According to TASK, trigonal AlN4Sc2Y in P3m1, trigonal has a reciprocal of the direction-averaged inverse hole effective mass of 0.734 mₑ. According to N12, orthorhombic CdMgO4Zn2 in Cmmm, orthorhombic (strained +0.75% in shear between [010] and [001]) has an energy difference ΔE with respect to the unstrained lattice of 0.101 meV/atom and a shearing stress (τ) of 0.480 GPa. According to DFT (r2SCAN), K6O2S in P-31m (at 1.5 GPa) has a mean atomic volume of 28.4 Å^3/atom. At the DFT (LDA) level, monoclinic Cd4MgS3Te2 in Cm, monoclinic (remark: doubtful: it includes the strain energy of another functional's geometry) shows an enthalpy of formation of -0.64 eV per atom. According to r²SCAN+D3(BJ)-ATM, rhombohedral Ag2Cl6NaSc in R3, rhombohedral ((0001) biaxial strain, ε = -0.75%) has a mean electronic dielectric constant ε∞ of 3.437, a directionally averaged long-wavelength refractive index of 1.854 and a linear birefringence (e-ray index minus o-ray index) of -0.033. According to DFT (r2SCAN), tetragonal Au2S4SnZn in I-42m, tetragonal (constrained to the Ag2ZnSnS4 lattice) has a min. optical phonon freq. at Γ (imag. as negative) of -56.37 cm^-1. At the hybrid DFT (HSE06) level, monoclinic CuF4Mg in P21/c, monoclinic shows a min. optical phonon freq. at Γ (imag. as negative) of 88.77 cm^-1. At the HSEsol level, tetragonal MoTa3 in P4/mmm, tetragonal shows a calculated electronic band gap of 0.00 eV. At the DFT-PBEsol level, tetragonal CrMn2Ni in P4/mmm, tetragonal (uniaxial strain ∥ [100]: +0.75%) (remark: doubtful) shows a min. optical phonon freq. at Γ (imag. as negative) of 187.3 cm^-1. According to evGW@r²SCAN, K3AuC4N4 in R3c has a calculated Eg^dir of 7.931 eV. At the WC level, monoclinic La3S3Se2TeTl3 in Cm, monoclinic shows a reciprocal of the direction-averaged inverse hole effective mass of 0.432 mₑ. According to DFT (LDA), rhombohedral AuSn2 in R-3m, rhombohedral (remark: without LO-TO splitting) has a highest optical phonon frequency at Γ of 122 cm^-1. At the DFT (r2SCAN) level, LiZn2GaPb in I-4m2 shows a calculated electronic band gap of 0.00 eV. According to SOGGA11, trigonal Ca2O3Sr in P-3m1, trigonal has an enthalpy of formation of -2.28 eV per atom. At the rev-vdW-DF2 level, rhombohedral AlTe in R-3m, rhombohedral ((0001) biaxial strain, ε = -0.75%) shows an energy difference ΔE with respect to the unstrained lattice of 0.912 meV/atom and an average in-plane stress (σxx + σyy)/2 (tensile > 0) of -0.633 GPa. At the revTPSS level, monoclinic Pb6S5 in C2/m, monoclinic ((001) biaxial strain, ε = +2%) shows a D(E) averaged from about 0.4 eV below to about 0.4 eV above EF of 0.184 states/eV per atom. According to DFT (LDA), A15 SnV3 in Pm-3n, cubic ((001) biaxial strain, ε = -0.5%) has a mean atomic volume of 14.4 Å^3/atom. Measurements on unstrained SnV3 (Pm-3n) find a volume of 15.23 Å³/atom (diffraction). According to SevenNet-l3i5+D3(BJ) (machine-learned potential), triclinic Hg6S2SeTe3 in P1, triclinic (remark: without LO-TO splitting) has a highest optical phonon frequency at Γ of 251 cm^-1. According to DD-r²SCANH+SOC, monoclinic BeMg3S2SeTe in Cm, monoclinic (uniaxial strain ∥ [010]: -0.8%) has a calculated Eg^dir of 4.080 eV. According to DSH, tetragonal CdCu2I4 in I-42m, tetragonal has a calculated electronic band gap of 3.78 eV. According to hybrid DFT (HSE06), orthorhombic AlY2Zn in Amm2, orthorhombic (remark: without LO-TO splitting) has a highest optical phonon frequency at Γ of 273 cm^-1. According to DFT (r2SCAN), rhombohedral InNTi2 in R3m, rhombohedral has a D(E) averaged from about 0.2 eV below to about 0.2 eV above EF of 0.554 states/eV per atom, an avg. Fermi velocity vF of 2.866 10⁵ m/s, an intraband plasma frequency ωp (isotropic average) of 3.380 eV, an ωp (basal plane) of 3.736 eV, a Drude plasma energy ħω_p along the c axis of 2.523 eV and a mean ρ0 × λ over crystal directions of 16.19 10⁻¹⁶ Ω m². At the DFT (r2SCAN) level, tetragonal Au4Nb3V in I4/mmm, tetragonal shows a net spin moment of 0.14 μB/atom. According to DFT (LDA), B1 PbS ((111) biaxial strain, ε = +2%) has a min. optical phonon freq. at Γ (imag. as negative) of 57.72 cm^-1.